DFT results

Ba₅In₄Te₄S₇ in Imm2, no. 44 / r2SCAN+rVV10 / calculated band gap: 1.66 eV; vs observed: band gap = 2.13 eV (optical absorption edge)
Ga₃PSe₃ in Pmn2₁, no. 31 / HSE06 / calculated minimum direct band gap: 1.65 eV / calculated band gap with SOC: 1.65 eV
CaMg₃O₄ in Cmmm, no. 65 / r²SCAN / elongation of the Wulff polyhedron: 1.08 / flatness of the Wulff polyhedron: 1.003 / area fraction of the dominant facet family in the Wulff shape: 68 % / Wulff-averaged surface energy: 0.86 J m-2 / energy of formation for a particle 5 nanometres in size: -2.854 eV per atom / ECS sphericity: 0.81
KGeON in Pca2₁, no. 29 / the study of doping limits (r2SCAN+rVV10, against HSE06's band edges) / n-type Fermi-level limit below E_C: 0.08 eV / p-type doping limit relative to the valence band maximum: 1.29 eV
Li4Ag4In in P-3m1, (11-20) surface / r²SCAN / E_vac − E_F: 3.66 eV
Cu6ScO8 in Fm-3m / r²SCAN / modulus of rigidity (G): 43 GPa / elastic modulus: 118 GPa
BaZnOSe in P6₃mc, no. 186 / r²SCAN / volumetric mass density: 5.37 g/cm3 / decomposition energy (negative if stable): 38 meV atom⁻¹ / cohesive energy: 4.19 eV per atom
BaBe₂N₂ in I4/mcm, no. 140 / HSE06 / valence-band N_v*K* at the HSE06 level: 9.2 / minimum effective mass of holes over all directions at the HSE06 level: 1.49 m_e / largest principal hole effective mass (HSE06): 31.78 m_e / smallest HSE06 direct gap between the top two valence bands near the band edge: 0.04 eV / assured hole Fermi surface complexity factor (HSE06): 3.4 / assured hole density-of-states effective mass (HSE06): 4.57 m_e
TeSe in P3₁21, no. 152 / the study of doping limits (r2SCAN+rVV10, against HSE06's band edges) / p-type doping limit relative to the valence band maximum: -0.37 eV
Zr₅Si₃N(0001) surface in P6₃/mcm, no. 193, slab: large / r²SCAN / DFT-r2SCAN adsorption energy of atomic hydrogen: -1.04 eV
YReB₄ in Pbam, no. 55 / r2SCAN+rVV10 / V/N: 10.3 Å³/atom
BaSrHfSnO₆ in F-43m, no. 216 / HSE06 / calculated band gap: 5.91 eV